DFT results

With r²SCAN+U, we obtain for Ti2RuO5 in Pmn21 a maximum on-site magnetic moment of 1.02 Bohr magnetons, a net magnetization of 0.00 T and an unsigned degree of spin polarisation at E_F of 0.00 %. Calculations on La₂NPSe₄ in P2₁ with r²SCAN+rVV10 yield a crystal density of 5.63 g/cc, an energy relative to competing phases of 96 meV atom⁻¹ and a cohesive energy of the solid of 4.98 eV per atom. With DFT-r2SCAN, we obtain for GaN₆Ta₃ in Ia3̄ a V/N of 11.4 Å3/atom. With r²SCAN+rVV10, we obtain for BiInS₂ in P2₁/m a ΔE_f of -0.56 eV per atom. With r²SCAN+rVV10, we obtain for B2As in C2/m a V/N of 12.8 Å3/atom. Calculations on Se₃Sn₂ in Pnma with r²SCAN+rVV10 yield a crystal density of 5.84 g/cc and a cohesive energy of the solid of 3.46 eV per atom. With r²SCAN+rVV10, we obtain for ordered Sn₀.₅Ge₀.₅O₂ in Pbcn an energy relative to competing phases of 1 meV atom⁻¹ and a cohesive energy of the solid of 5.08 eV per atom. With DFT-r2SCAN, we obtain for C₁₀Mg₉N₂₀Tc in P3̄m1 a calculated band gap of 0.00 eV. Calculations on HfLaO₆Sb in P312 with r²SCAN+rVV10 yield a crystal density of 6.91 g/cc, an energy relative to competing phases of 46 meV atom⁻¹ and a cohesive energy of the solid of 6.42 eV per atom. With DFT-r2SCAN, we obtain for Be₃FePd₂ in P4/mmm a maximum on-site magnetic moment of 1.43 Bohr magnetons and a net magnetization of 0.20 T. With r²SCAN+rVV10, we obtain for FeLa₂S₄ in Pbam a V/N of 23.5 Å3/atom. With DFT-r2SCAN, we obtain for Rb2K2ZrPo4 in P-42c a V/N of 47.5 Å3/atom. With DFT-r2SCAN, we obtain for Mn3Te4 in Cmmm a crystal density of 6.03 g/cc, a cohesive energy of the solid of 3.15 eV per atom and a DOS(E_F) of 0.327 per eV per atom. With DFT-r2SCAN, we obtain for As₃O₁₂Rb₃Y₂ in C2/c a bulk modulus of 57 GPa. With DFT-r2SCAN, we obtain for B₆Co₂₁Sn₂ in Fm3̄m a magnetic moment per atom of 0.92 μ_B/atom. Experimentally, it has a saturation moment per atom of 0.514 μB (tau (Cr23C6 type), per Co atom, extrapolated to 0 K and infinite field). With r²SCAN+U, we obtain for CaNiO2 in C2/c a stabilisation energy of spiral magnetic order with respect to the lowest-energy collinear order of 0.7 meV per magnetic atom, a magnitude of the spin-spiral wave vector q of 112 ° per nm, a pitch length of the magnetic spiral of 32 Å and a spin-spiral turn angle between the closest neighbors that turn, measured from collinear alignment of 66 degrees. With r²SCAN+U, we obtain for Fe₅O₈ in P4₃2₁2 a V/N of 11.2 Å3/atom. Calculations on BaSbTe₄Zn in P1̄ with a learned potential, on a structure that the potential relaxed and DFT didn't yield an equilibrium volume V_0 from ML force field relaxation only (no DFT relaxation) of 34.59 Å3/atom, an E_f (MLIP energy and geometry, not DFT-relaxed) of -0.675 eV per atom and an energy relative to competing phases from a machine-learning potential, on a geometry optimized with the potential but not with DFT of 149 meV atom⁻¹. Calculations on the (111) surface plane of MnSi₈W₃ in P4/mmm with DFT-r2SCAN yield a work function Φ of 5.06 eV. With r²SCAN+rVV10, we obtain for KSbTeO6 in P312 a calculated band gap of 3.51 eV. With DFT-r2SCAN, we obtain for Co₆Pd₉Rh₄Sn in P4/mmm a ΔE_f of -0.10 eV per atom. With r²SCAN+rVV10, we obtain for Ag₂CuO₄P in P2₁/c a V/N of 12.8 Å3/atom. With DFT-r2SCAN, we obtain for Ca₂Cu₃Nd₂O₈ in I4/mmm a crystal density of 6.24 g/cc and an energy relative to competing phases of 21 meV atom⁻¹. With DFT-HSE06, we obtain for Ga₂N₄SnZn in Pc a calculated direct gap E_g^dir of 2.14 eV. Calculations on the (310) surface plane of Cr₅FeH₁₀Mn₄ in P4/m with DFT-r2SCAN yield a surface energy of 1.46 J/m^2. With r²SCAN+rVV10, we obtain for MgMo₂Se₆W in C2/c a magnetic moment per atom of 0.00 μ_B/atom. With DFT-r2SCAN, we obtain for the (001) surface of Mn2Nb5O4 in I4/mmm (no spin) a surface energy of 1.54 J/m^2. Calculations on AsIrLa in I4₁md with revTPSS yield a crystal density of 10.36 g/cc and a DOS(E_F) of 0.54 per eV per atom. Calculations on θ-Al₂O₃ with r²SCAN+rVV10 yield a V/N of 9.3 Å3/atom. Experimentally, it has a volume of 9.37 Å³/atom (diffraction). With DFT-r2SCAN, we obtain for Ru4Si3 in Pnma a bulk modulus of 254 GPa. Calculations on Zr2PON in P3m1 with r²SCAN+rVV10 yield a magnetic moment per atom of 0.00 μ_B/atom. With r²SCAN+rVV10, we obtain for BiFeInTe₄ in Pc a crystal density of 6.54 g/cc, an energy relative to competing phases of 37 meV atom⁻¹ and a cohesive energy of the solid of 3.11 eV per atom.